Calculated properties

| Crystal | Symmetry | Functional | Result | experiment |
|---|---|---|---|---|
| CoKCl3 | R-3c, no. 167 | r2SCAN+U | E_form -1.5 eV atom⁻¹ | - |
| Mo2VCsO8 | P-3m1, no. 164 | GGA-PBE | density 3.51 g/cm³; signed distance to the hull of all other phases (positive above) 0 meV atom⁻¹; cohesive energy Ec 5.80 eV atom⁻¹; DOS at the Fermi level 0.43 per eV per atom | - |
| YbCsBr3 | Pm-3m, no. 221 | r2SCAN+rVV10 | calculated E_gap 0.9 eV | - |
| AlAuMnLi | F-43m, no. 216 | r²SCAN | site magnetic moment (max.) 4.06 μ_B; μ0M 0.82 T; absolute spin polarisation at the Fermi level 38 %; E(lowest non-FM order) − E(FM) 67 meV per magnetic atom | - |
| matlockite-type BaIF | P4/nmm | optB86b-vdW | total magnetic moment per atom 0.0 μB/atom | - |
| potassium tetrafluoroaurate(III) | C2/m, no. 12 | r²SCAN | cell volume per atom 18 Å3/atom | KAuF4 (I4/mcm): volume = 17.01 Å³/atom (diffraction) |
| cubic perovskite caesium calcium chloride | Pm-3m, no. 221 | r2SCAN+rVV10 | density 3.00 g/cm³; signed distance to the hull of all other phases (positive above) -19 meV atom⁻¹; cohesive energy Ec 4.08 eV atom⁻¹ | density = 2.9 g/cm³ |
| RhRuMgSc | F-43m, no. 216 | GGA-PBE | cell volume per atom 16 Å3/atom | - |